{"formula": "Ag2 F5 O1 V1", "sg": "P3_1, trigonal", "xc": "r2SCAN meta-GGA", "largest spin moment on one atom [μB]": 0.000}
{"formula": "Sc3TiN4", "sg": "Pm-3m", "case": "on the lattice of YSc3N4", "xc": "DFT (PBE)", "largest spin moment on one atom [μB]": 0.000}
{"formula": "Re1 S3 Se1 Sn1", "sg": "P3m1, trigonal", "case": "at 1 GPa", "xc": "HSEsol", "largest spin moment on one atom [μB]": 2.012}
{"formula": "Sr3CaNi2O6", "sg": "Cm", "xc": "PBE+U", "largest spin moment on one atom [μB]": 1.620}
{"formula": "Al3 Eu1 Ga1", "sg": "I-4m2, tetragonal", "case": "-1% biaxial strain in the (001) plane", "xc": "DFT (PBEsol)", "largest spin moment on one atom [μB]": 6.543, "energy relative to the unstrained cell [meV/atom]": 1.255, "mean in-plane stress, positive in tension [GPa]": -0.834}
{"formula": "2H-BaMnO3", "sg": "P63/mmc", "xc": "rSCAN", "remark": "not the ground state", "largest spin moment on one atom [μB]": 2.832, "expt.": "ordered moment 1.31 μB (for Mn, 1.7 K, neutron powder diffraction)"}
{"formula": "MnSnCl6", "sg": "R3", "case": "+1% biaxial strain in the (0001) plane", "xc": "r2SCAN meta-GGA", "largest spin moment on one atom [μB]": 4.409}
{"formula": "Gd1 Lu1 O3", "sg": "P3m1, trigonal", "case": "on the lattice of LaGdO3", "xc": "HSE03", "largest spin moment on one atom [μB]": 6.849}
{"formula": "Ba2RuTaO6", "sg": "P4/mmm", "xc": "HSE06 hybrid DFT", "largest spin moment on one atom [μB]": 0.795}
{"formula": "MnVS3", "sg": "C2", "case": "on the lattice of MnPS3", "xc": "rev-vdW-DF2", "largest spin moment on one atom [μB]": 2.980}
{"formula": "Cd1 Mn1 S2", "sg": "Cm, monoclinic", "case": "-2.4% uniaxial strain along [010]", "xc": "DFT (PBE)", "largest spin moment on one atom [μB]": 4.001}
{"formula": "Cr12 Sb7 Y2", "sg": "P3, trigonal", "xc": "DFT (PBE)", "largest spin moment on one atom [μB]": 3.280}
{"formula": "V5NiO9F3", "sg": "Cm", "xc": "PBE+U", "largest spin moment on one atom [μB]": 1.880}
{"formula": "Gd2 Li1 O6 Ru1", "sg": "P2_1/c, monoclinic", "xc": "PBE+U", "largest spin moment on one atom [μB]": 6.840}
{"formula": "MnFe2Al", "sg": "I4/mmm", "xc": "DFT (PBEsol)", "largest spin moment on one atom [μB]": 2.121}
{"formula": "Cu1 F8 Na4 Pd1", "sg": "P-1, triclinic", "case": "+0.8% biaxial strain in the (100) plane", "xc": "HSE06 hybrid DFT", "largest spin moment on one atom [μB]": 0.815}
{"formula": "Ni9Al2Ge", "sg": "P4/mmm", "case": "+2.25% biaxial strain in the (100) plane", "xc": "DFT-LDA", "largest spin moment on one atom [μB]": 0.137}
{"formula": "Fe4 P2 Zr1", "sg": "P4_2/mnm, tetragonal", "xc": "DFT (PBE)", "largest spin moment on one atom [μB]": 1.350}
{"formula": "Co1 F4 Ni1", "sg": "Cmmm, orthorhombic", "case": "+1.2% shear strain between [001] and [010]", "xc": "optB88-vdW", "largest spin moment on one atom [μB]": 2.580}
{"formula": "Mn2As", "sg": "P4/nmm", "xc": "DFT-LDA", "largest spin moment on one atom [μB]": 1.953, "expt.": "Mn2As (tetragonal): ordered moment 3.5 μB (powder, for Mn, Mn(II) site, neutron diffraction)"}
{"formula": "Cu1 O4 Rh2", "sg": "Fd-3m, cubic", "xc": "PW91+U", "largest spin moment on one atom [μB]": 0.203, "expt.": "Cu1 O4 Rh2 (I41/amd): ordered moment 0.56 μB (for Cu, reduced by quantum fluctuations, at 4 K, by neutron diffraction, on a powder)"}
{"formula": "ordered MnS0.5Te0.5", "sg": "Pm, monoclinic", "case": "+0.75% uniaxial strain along [100]", "xc": "DFT (PBEsol)", "largest spin moment on one atom [μB]": 3.519, "energy relative to the unstrained cell [meV/atom]": 0.201, "uniaxial stress, positive in tension [GPa]": 0.332}
{"formula": "Mn4SeTe3", "sg": "P4mm", "xc": "DFT (PBE)", "largest spin moment on one atom [μB]": 3.549}
{"formula": "Eu2 P3 Zn2", "sg": "C2/m, monoclinic", "xc": "PBE+U", "largest spin moment on one atom [μB]": 6.720}
{"formula": "Cl1 I1 Ni1", "case": "2D sheet, +1% biaxial strain in its plane", "xc": "LDA+U", "largest spin moment on one atom [μB]": 1.488}
{"formula": "Mo1 O5 V1", "case": "2D sheet, +1% uniaxial strain in its plane, at right angles to a shortest lattice vector", "xc": "r2SCAN meta-GGA", "remark": "doubtful", "largest spin moment on one atom [μB]": 0.631}
{"formula": "AgInV2O6", "sg": "P4/mmm", "case": "at 8 GPa", "xc": "DFT (PBEsol)", "remark": "doubtful", "largest spin moment on one atom [μB]": 0.214}
{"formula": "Cs2MnTe2", "sg": "Ibam", "xc": "r2SCANh", "largest spin moment on one atom [μB]": 4.463}
{"formula": "F12 K2 Tl1 V3", "sg": "R-3m, rhombohedral", "xc": "PBE+U", "largest spin moment on one atom [μB]": 1.900}
{"formula": "Cs4 F12 Mn3 Ni1", "sg": "R-3m, rhombohedral", "xc": "r2SCAN meta-GGA", "largest spin moment on one atom [μB]": 4.610}
{"formula": "LaAgCrO4", "sg": "P4/nmm", "xc": "r2SCAN meta-GGA", "largest spin moment on one atom [μB]": 2.400}
{"formula": "fluorite-type CrO2", "sg": "Fm-3m, cubic", "xc": "DFT (PBEsol)", "largest spin moment on one atom [μB]": 1.868, "energy relative to the rutile structure [meV/atom]": 265.6}